Computed values

r2SCAN+rVV10 run on ordered Cs0.5Li0.5ZnBr3 [P1] finished: calculated Eg = 4.3 eV
HSE06 hybrid DFT run on KPdS2 [P2/m] finished: calculated Eg = 2.2 eV
HSE06 hybrid DFT run on Rb3AuO [R-3c] finished: calculated Eg = 1.1 eV
HSE06 hybrid DFT run on Lu3YN4 [R-3m] finished: calculated Eg = 0.9 eV
r2SCAN meta-GGA run on Sc2Cr4Ge5 [Ibam] finished: calculated Eg = 0.0 eV
HSEsol run on Tl2SnBr6 [Fm-3m] finished: calculated Eg = 2.1 eV
r2SCAN+U run on CuVF8 [P2/c] finished: calculated Eg = 1.8 eV
r2SCAN meta-GGA run on Pa4OsTe3 [Im-3m] finished: calculated Eg = 0.0 eV
DD-r2SCANH with spin-orbit coupling run on SrTa2O6 [P4/mmm] finished: calculated Eg = 4.4 eV; vs experimental value: SrTa2O6 (Pnma): band gap = 4.4 eV (powder, diffuse-reflection absorption spectroscopy)
vdW-DF-cx run on KRhSnBr6 [R3] finished: calculated Eg = 1.2 eV
HSE06 hybrid DFT run on BiHgO2I [P21/m] finished: calculated Eg = 2.6 eV
r2SCAN+rVV10 run on CoRuP [Pnma] finished: calculated Eg = 0.0 eV
GW (G0W0@HSE06) run on K2PdF4 [P4/mmm] finished: calculated Eg = 6.0 eV
r2SCAN meta-GGA run on Rb6Cr5S8 [I4mm] finished: calculated Eg = 1.4 eV
r2SCAN+rVV10 run on AcPoCl [Pnma] finished: calculated Eg = 1.5 eV
r2SCAN meta-GGA run on Sc2CrTaN4 [P63/mmc] finished: calculated Eg = 0.0 eV